Computed values

* Pt5SSe8Te (P3m1): vdW-DF2 (remark: doubtful: it includes the strain energy of another functional's geometry) formation energy -0.13 eV per atom
* KLaTi₂O₆ (No. 38): PBEsol formation energy -3.19 eV per atom
* BaIr (No. 62): r²SCAN (remark: doubtful) formation energy -0.31 eV per atom
* RaMgPH (P3m1): r²SCAN formation energy -0.87 eV per atom
* L12 Ni₃In, moments aligned ferromagnetically: PBEsol formation energy -0.06 eV per atom; vs measured: Ni3In (P63/mmc): formation enthalpy -46.93 kJ/mol, or -0.1216 eV/atom (298.15 K, experimental value quoted from Schmid)
* La₃Cu₂Cd₄ (No. 12): HSE06 formation energy -0.30 eV per atom
* Nb₃VS₁₀ (No. 6): PBEsol formation energy -0.61 eV per atom
* C₆H₈As₂O₄ (No. 14): HSE06+D3(BJ) formation energy -0.27 eV per atom
* TaNb₁₁ (No. 71): MACE-MPA-0 (machine-learned potential) formation energy 0.00 eV per atom
* Ti₂RhNi₈ (No. 12): r²SCAN formation energy -0.29 eV per atom
* TiTa₂Mo (No. 225): PBEsol formation energy -0.05 eV per atom
* La₄PbAsTe₂ (No. 10): r²SCAN formation energy -1.64 eV per atom
* Rb₂NaNF₆ (No. 225): SCAN+rVV10 formation energy -1.81 eV per atom
* UTi₂ (No. 227): LDA formation energy 0.33 eV per atom
* CoGa₂ (No. 70): r²SCAN formation energy -0.17 eV per atom
* HfTa₂SiC₄ (No. 156): HSE06 formation energy -0.06 eV per atom
* KCNO (No. 57): PBEsol formation energy -1.01 eV per atom
* MnFe₉CoPt (No. 139), I4/mmm ordering, 0% unlike pairs: MACE-MPA-0 (machine-learned potential) formation energy 0.00 eV per atom
* Pt₂Ga (No. 194): PET-OMat-S (machine-learned potential) formation energy -0.49 eV per atom
* Li2MgZrSeS3 (Pm): HSE06 (remark: doubtful: it includes the strain energy of another functional's geometry) formation energy -1.57 eV per atom
* SrAg₂F₈ (No. 97): PBEsol formation energy -1.86 eV per atom
* MgGeS₂ (No. 123): HSE06 (remark: doubtful: it includes the strain energy of another functional's geometry) formation energy -0.82 eV per atom
* Ba₂ZrPbO₆ (No. 12): PBEsol formation energy -2.59 eV per atom
* Mg₂Co₂Ge (No. 127): SevenNet-l3i5 (machine-learned potential) formation energy -0.12 eV per atom